AgCd2GaO4 (Aem2, #39) was studied in r2SCAN meta-GGA, where its energy relative to the I-42m order equals 30.40 meV/atom.
SrPd3Li2 (P6/mmm, #191) was studied in r2SCAN meta-GGA, where its volume equals 18 Å³/atom.
Within GGA-PBEsol, LuPtSi (I41md) is found to have a density of 11.67 g/cm³, a mean distance to the nearest neighbour of 2.571 Å, a lattice constant a of 3.984 Å, a lattice constant c of 14.28 Å and a mean distance from the Lu site to its 12 nearest neighbours of 3.073 Å.
Within r2SCAN meta-GGA, ordered Y2PTe0.25Se0.75 (Imm2, #44) is found to have a density of states within about 0.4 eV of the Fermi level of 0.356 states/eV per atom.
ordered Sr0.25Ca0.75Po (Pm-3m, #221) (+1.5% biaxial strain in the (110) plane) was studied in PET-MAD-S 1.6 (machine-learned potential), where its volume equals 37 Å³/atom.
Within GGA-PBEsol, Sr2LuFeO6 (Fm-3m) (-1% biaxial strain in the (001) plane) (remark: not the ground state) is found to have a largest spin moment on one atom of 2.325 μB, an energy relative to the unstrained cell of 3.007 meV/atom and a mean in-plane stress, positive in tension of -3.613 GPa.
V2MoSe4Te2 (P3m1, #156) (on the lattice of Ta2MoSe4Te2) was studied in r2SCAN meta-GGA, where its density of states within about 0.2 eV of the Fermi level equals 0.253 states/eV per atom, its spin polarisation near the Fermi level equals 44.30 % and its largest spin moment on one atom equals 1.245 μB.
Within RPA@r²SCAN, HfCu4Zn (F-43m) (remark: doubtful: it includes the strain energy of another functional's geometry) is found to have a formation energy of -0.1 eV/atom.
C52H46O4 (P-1, #2) was studied in rVV10, where its lattice constant a equals 8.750 Å, its lattice constant b equals 9.090 Å, its lattice constant c equals 11.77 Å, its density equals 1.316 g/cm³, its mean distance to the nearest neighbour equals 1.137 Å and its shortest distance from H to its first shell of neighbours equals 0.996 Å. Experiment gives C52H46O4 (P-1) a = 8.924, b = 9.155, c = 11.963 Å (single crystal, 100 K, single-crystal X-ray diffraction, on the paper's own axes).
Within Stillinger-Weber (force field), ordered Cd0.5Hg0.5Se0.5Te0.5 (P3m1, #156) is found to have an elastic constant C44 of 17.94 GPa, a Poisson's ratio (Hill average) of 0.315, a longitudinal speed of sound in a polycrystal of 3.233 km/s, a transverse speed of sound in a polycrystal of 1.680 km/s and an elastic Debye temperature of 178.5 K.
Within HSE06 hybrid DFT, CrGe2 (P6_222, #180) is found to have a calculated band gap of 1.1 eV.
Zr2MoC2 (P-6m2) (on the lattice of Ti2MoC2) was studied in DFT-LDA, where its density of states within about 0.2 eV of the Fermi level equals 0.308 states/eV per atom.
V5Ge (P-62m, #189) (on the lattice of Ti5Ge) was studied in OFR2, where its density of states within about 0.2 eV of the Fermi level equals 1.695 states/eV per atom.
Co2Pd2Ni3 (Imm2, #44) was studied in PET-OMat-S (machine-learned potential) (remark: without LO-TO splitting), where its highest zone-center phonon equals 243 cm-1.
Lu3Si5N9O (Pbcm, #57) was studied in r2SCAN meta-GGA, where its volume equals 12 Å³/atom.
ZrFeRhGa (F-43m, #216) was studied in r2SCAN meta-GGA, where its volume equals 15 Å³/atom.
Y3Zn2Ga (P-3m1, #164) was studied in HSE06 hybrid DFT (remark: without LO-TO splitting), where its highest zone-center phonon equals 170 cm-1.
Hf2MnCo3 (P6_3/mmc, #194) was studied in DFT-LDA (remark: not the ground state; doubtful), where its formation energy equals -0.4 eV/atom.
Within GGA-PBEsol, CsBaP (P4/nmm) is found to have a hole mass (harmonic mean over directions) of 1.000 m_e, a shear modulus (Hill average) of 5.15 GPa, a Young's modulus (Hill average) of 13.96 GPa, an elastic constant C11 of 28.11 GPa and an elastic constant C12 of 4.63 GPa.
Within r²SCAN-L, ordered In0.25Al0.75As (I4/mmm, #139) is found to have a density of states within about 0.2 eV of the Fermi level of 0.485 states/eV per atom.
K3MnCl5 (I4/mcm, #140) was studied in r2SCAN meta-GGA, where its magnetic moment equals 0.6 μB/atom.
Within r2SCAN meta-GGA, L12 PtCo3 (-2.4% biaxial strain in the (110) plane, other dimensions held) is found to have a density of states within about 0.2 eV of the Fermi level of 0.838 states/eV per atom, a mean Fermi velocity of 3.649 10⁵ m/s, a spin polarisation near the Fermi level of -68.24 % and a largest spin moment on one atom of 2.007 μB.
Pd5Bi (Cmme) (+1.5% uniaxial strain along [100]) was studied in r²SCAN+SOC, where its density of states within about 0.4 eV of the Fermi level equals 0.700 states/eV per atom.
Sb4Te3 (R-3m, #166) (+1.8% shear strain between [11-20] and [0001]) was studied in DFT-LDA, where its energy relative to the unstrained cell equals 1.410 meV/atom and its shear stress equals 0.841 GPa.